VASP (PBEsol, Makov-Payne) run on C-doped Al₃₀Ga₁₂In₆N₄₈ under +1% strain finished: (+/−) depth = 0.0799 eV, correlation energy U = 1.60 eV, optical ionisation energy = 0.908 eV
VASP (RPBE) run on Os(0001) surface at a temperature of 50 °C and a pressure of 1000 Pa (remark: counted from water less hydrogen) finished: energy of adsorbed O = 0.07 eV
HSE run on SnI₂ (space group R3̄m) finished: calculated least direct gap = 2.32 eV; vs experiment: SnI2 (layered 2H-PbI2 type (1T) monolayer, P-3m1): band gap 2.9 eV (monolayer, film, scanning tunnelling spectroscopy)
Our DFT code (PBEsol) run on Si: the Si(001) surface with 2 P, 1 Si and 1 H added, structure 295bf4 finished: energy from the start = -2.07 eV
GGA-PBEsol run on Ir₂ScSi₂ (space group I4/mmm) finished: volume = 15.4 Å³/atom
r²SCAN run on Al₂La (space group P4/nmm) finished: density = 4.37 g/cm³, cohesive energy = 4.16 eV/atom, states at Fermi level = 0.325 per eV per atom; vs experiment: Al2La (Fd-3m): density 4.74 g/cm³ (X-ray density)
G0W0@r²SCAN run on PbHfSi2O8 (space group Pmma) finished: calculated band gap by G0W0 = 3.59 eV
r²SCAN run on Cu5In2Al3O10 (space group P-1) finished: energy above competing phases = 60 meV/atom